Formula & Space group & Case & Functional & Remark & Result & measured \\
\hline
HfSiO4 & I41/amd & Au substituting for Hf, 1 in 8 & LDA & - & total spin magnetic moment of the cell 0.997 μ_B; highest spin moment of any atom 0.320 μ_B & - \\
La2Ni2GeAs & P-6m2 & Ge(i)[0], 24-atom simulation cell & r2SCAN & - & density of states N(E) averaged over approximately E_F ± 0.4 eV 0.525 states/eV per atom & - \\
ilmenite-type ZnSiO3 & - & Ta(Zn), substituted fraction x = 1/8 & LDA & - & total spin magnetic moment of the cell 2.926 μ_B; highest spin moment of any atom 1.685 μ_B & - \\
(100)-oriented Sc2CoAl4Ge2 surface & I4/mmm & 6.0 Å thick film & HISS & - & density of states N(E) averaged over approximately E_F ± 0.2 eV 0.331 states/eV per atom & - \\
(010)-oriented Sr2Pt2In surface & C2/c & 5.9 Å thick film & PBEsol & - & density of states N(E) averaged over approximately E_F ± 0.2 eV 0.540 states/eV per atom & - \\
Mn2SnF6 & P-31m & - & PET-OMat-S (machine-learned potential) & without LO-TO splitting & ω_max(Γ) 389 cm-1 & - \\
AgAlSnSe4 & Imma & - & r2SCAN & - & computed largest spacing between adjacent energy levels near the Fermi level 0.318 eV; computed occupied-unoccupied gap 0.318 eV & AgAlSnSe4 (tetragonal): band gap = 1.85 eV \\
MgNi4Zn & F-43m & Ag substituting for Zn, 1 in 4 & r2SCAN & - & substitution energy 0.4 eV & - \\
ordered Zr0.75Ti0.25O2 & Fmm2 & Hf(Zr) (4-fold site), substituted fraction x = 1/6 & GW (G0W0@r²SCAN) & - & computed largest spacing between adjacent energy levels near the Fermi level 5.323 eV; computed occupied-unoccupied gap 5.323 eV & - \\
HfZr2Se3Te2S & Cm & - & N12-SX & - & computed E_gap 0.3 eV & - \\
WGeAs & C2/m & (010) surface, 6.5 Å film & r²SCAN+SOC & doubtful: it includes the strain energy of another functional's geometry & specific surface energy 1.8 J/m² & - \\
(11-20)-oriented SrHfB2C2 surface & P-3m1 & 5.9 Å thick film & r2SCAN & - & nearest-neighbor distance averaged over all atoms 1.969 Å; slab thickness d between the centres of the outermost atoms 6.234 Å; minimum distance between any two atoms 1.599 Å & - \\
BeCu2SnTe4 & I-4 & Bi substituting for Te, 1 in 16 & r2SCAN & - & length of lattice vector a 6.010 Å; lattice constant c 12.03 Å; doped-site bond distance d_avg, averaged over the 4 nearest neighbours 2.666 Å; change in average atomic volume 0.313 % & - \\
(110)-oriented CoNiCuAl3 surface & P4mm & 8.1 Å thick film & r2SCAN & - & net magnetization 0.1 μ_B/atom & - \\
KHBr2 & P63/mmc & V(Br)[0], 32-atom simulation cell & PBEsol & doubtful: two programs disagree under PBEsol & highest spin moment of any atom 0.491 μ_B & - \\
SrGa2B2O7 & R32 & - & LDA & - & computed largest spacing between adjacent energy levels near the Fermi level 3.816 eV; computed occupied-unoccupied gap 3.816 eV & - \\
Ba2PdAu3Zn4 & P-4m2 & Ga(Au) (4-fold site), substituted fraction x = 1/12 & PBEsol & - & density of states N(E) averaged over approximately E_F ± 0.4 eV 0.475 states/eV per atom & - \\
Hf5Ga2Sb & Fmmm & - & HSE06 & - & density of states N(E) averaged over approximately E_F ± 0.4 eV 0.751 states/eV per atom & - \\
(001)-oriented BaIn2Ir4Sn4 surface & I-42m & 9.6 Å thick film & HSE06 & - & computed E_gap 0.0 eV & - \\
Zn3V2O8 & Cmce & Zr substituting for V, 1 in 4 & r2SCAN & - & computed largest spacing between adjacent energy levels near the Fermi level 2.925 eV; computed occupied-unoccupied gap 0.000 eV & undoped Zn3V2O8 (Cmce): band gap = 2.96 eV (powder, UV-vis absorption edge with integrating sphere) \\
Ti3VTe8 & R-3m & sheet, 1 layer & PET-OMat-S (machine-learned potential) & doubtful: it includes the strain energy of another functional's geometry & formation energy per atom -0.6 eV/atom & - \\
Ti4C2SSe & P-6m2 & (11-20) surface, 4.8 Å film & r2SCAN & - & specific surface energy 2.1 J/m² & - \\
(100)-oriented MgLa2Y surface & C2/m & 13.1 Å thick film & HSE06 & doubtful: it includes the strain energy of another functional's geometry & specific surface energy 0.8 J/m² & - \\
H4AlInCl10 & P1 & - & rev-vdW-DF2 & - & mass density 2.236 g/cm^3; nearest-neighbor distance averaged over all atoms 1.740 Å; length of lattice vector a 6.505 Å; unit-cell edge length b 6.641 Å; lattice constant c 9.617 Å; Al–neighbour distance averaged over the 4 closest atoms 2.173 Å & - \\